Y6BeI12 (Pm)
functional: r2SCAN
remark: the magnetic order is undecided
maximum local magnetic moment: 0.40 μB
saturation magnetization: 0.07 T

AgHgInSe$_{3}$ (C222$_{1}$, orthorhombic)
functional: HSE06
calculated lowest direct bandgap: 1.32 eV

CuSi2N3 (Cmc21)
functional: r²SCAN+rVV10
G: 112 GPa
Young's modulus of elasticity: 281 GPa

MgHf$_{2}$ZrN$_{4}$ (P4/mmm, tetragonal)
functional: r2SCAN
G: 186 GPa
Young's modulus of elasticity: 449 GPa

YRuSi$_{3}$ (I4mm, tetragonal)
functional: r2SCAN
mass density: 5.37 g/cm^3
decomposition energy (negative if stable): 37 meV/atom
atomization energy per atom: 5.58 eV per atom
total density of states (TDOS) at E$_{F}$: 0.36 per eV per atom

LuBO$_{3}$ (C2/c, monoclinic)
functional: HSE06
calculated energy band gap: 6.8 eV

Ba6SrYb2Al6O18 (Pnnm)
functional: Boltzmann equation in r²SCAN
r2SCAN BTE coherent share of κ$_{lat}$ at 600 K: 62.00 %
r2SCAN Boltzmann-equation mean phonon linewidth relative to frequency at 600 K: 6.60 %

TaVN2 (P-6m2)
functional: r2SCAN
mass density: 11.10 g/cm^3
decomposition energy (negative if stable): 70 meV/atom
atomization energy per atom: 6.84 eV per atom
total density of states (TDOS) at E$_{F}$: 0.05 per eV per atom

Hg$_{3}$Te$_{2}$I$_{2}$(101) surface (C2, monoclinic)
functional: r²SCAN+rVV10
ionisation energy: 5.9 eV

HgAs$_{4}$ (P2$_{1}$2$_{1}$2$_{1}$, orthorhombic), temperature: 600, bands: hse06, carriers: electrons, doping: 19
functional: strained cells' stresses (r²SCAN)
longitudinal modulus M passed to AMSET: 55 GPa

SrPb(BO$_{3}$)$_{2}$ (R-3, rhombohedral)
functional: PBEsol
PBEsol high-frequency refractive index n$_{∞}$: 1.98
energy of the lowest phonon connecting the band edges: 8.1 meV

RuAsTe (P21/c), (001) surface
functional: r2SCAN
surface energy γ: 1.1 J/m^2

Hf2Ru3Sb2 (R3m)
functional: optB86b-vdW
volume: 18 Å^3/atom

Cd$_{5}$P$_{2}$I$_{4}$ (Cm, monoclinic)
functional: r²SCAN+rVV10
bulk modulus B$_{0}$: 27 GPa

SiS (Pnma)
functional: r²SCAN+D4
bulk modulus B$_{0}$: 30 GPa

BeBO$_{3}$ (P2$_{1}$/c, monoclinic)
functional: r2SCAN
mass density: 2.14 g/cm^3
decomposition energy (negative if stable): 199 meV/atom
atomization energy per atom: 6.00 eV per atom

V(OH)F (R3m)
functional: r²SCAN+rVV10
volume: 10 Å^3/atom

WAs$_{2}$Te$_{2}$ (P3m1, trigonal), temperature: 300
functional: r²SCAN+rVV10
lattice thermal conductivity along the most conductive direction at 300 K (BTE, r2SCAN): 24.66 W m⁻¹ K⁻¹
lattice contribution to the thermal conductivity at 300 K (directional average, single isotope per element, r2SCAN + BTE): 16.75 W m⁻¹ K⁻¹
four-phonon (4ph) share of scattering among the phonons responsible for heat transport at 300 K from the Peierls–Boltzmann equation in r2SCAN: 11.0 %
MFP below which phonons contribute 50% of κ$_{lat}$ at 300 K (r²SCAN, BTE): 66.6 nm
aa component of the lattice thermal conductivity tensor at 300 K (BTE with r2SCAN force constants): 24.66 W m⁻¹ K⁻¹
κ$_{lat}$,b (300 K, BTE, r2SCAN): 24.66 W m⁻¹ K⁻¹

MgCdTe$_{2}$ (R3m, rhombohedral)
functional: HSE06
calculated lowest direct bandgap: 2.22 eV
calculated E$_{gap}$ with SO coupling: 1.93 eV

K3Y2ScS6 (C2/m)
functional: r2SCAN
formation energy from the elements: -2.1 eV per atom

Si2O3 (P-62c), (10-12) surface
functional: r2SCAN
surface energy γ: 1.5 J/m^2

YI$_{2}$ (I4/mmm, tetragonal)
functional: rev-vdW-DF2
mass density: 5.77 g/cm^3
decomposition energy (negative if stable): 83 meV/atom
total density of states (TDOS) at E$_{F}$: 0.41 per eV per atom

LaCu3Sc2O6 (P-62m)
functional: r2SCAN
volume: 14 Å^3/atom

beta-Li$_{2}$BeSiO$_{4}$, temperature: 300
functional: Boltzmann equation in the hybrid HSE06
orientationally averaged κ$_{ph}$ at T = 300 K from the BTE with HSE06 force constants: 24.63 W m⁻¹ K⁻¹
HSE06 Boltzmann-transport lattice thermal conductivity κ$_{l}$ along the poorest-conducting direction at 300 K: 22.86 W m⁻¹ K⁻¹
ratio of maximum to minimum directional lattice thermal conductivity at 300 K from the Boltzmann transport equation with HSE06: 1.15
HSE06 mean relative line width of the phonon modes at 300 K from the Peierls-Boltzmann equation: 0.73 %
proportion of lattice thermal conductivity due to interband phonon tunnelling at 300 K (Boltzmann transport, HSE06): 1.82 %

GeSb$_{4}$S$_{7}$ (P-3m1, trigonal)
functional: HSE06+D3
calculated lowest direct bandgap: 0.61 eV
mass density: 4.86 g/cm^3
decomposition energy (negative if stable): 94 meV/atom

Be$_{10}$O$_{7}$N$_{2}$ (R3m, rhombohedral)
functional: r2SCAN
calculated lowest direct bandgap: 5.89 eV

NaBi$_{3}$S$_{5}$ (P-1, triclinic)
functional: HSEsol
remark: without LO-TO splitting
ω$_{max}$(Γ): 277 cm^-1

MnSiP$_{5}$ (Cm, monoclinic)
functional: r2SCAN
magnetic moment: 0.0 Bohr magnetons per atom

Bi$_{2}$CdSe$_{4}$ (R-3m, rhombohedral)
functional: r²SCAN+D4
formation energy from the elements: -0.5 eV per atom

LuBeCrO$_{4}$ (Pnma, orthorhombic)
functional: r2SCAN
G: 98 GPa
Young's modulus of elasticity: 247 GPa

CoB (F-43m, cubic)
functional: r²SCAN+rVV10
volume: 10 Å^3/atom
expt.: CoB (Pnma): volume = 7.86 Å³/atom (diffraction)

MgSi8N10 (C2/m)
functional: r2SCAN
bulk modulus B$_{0}$: 66 GPa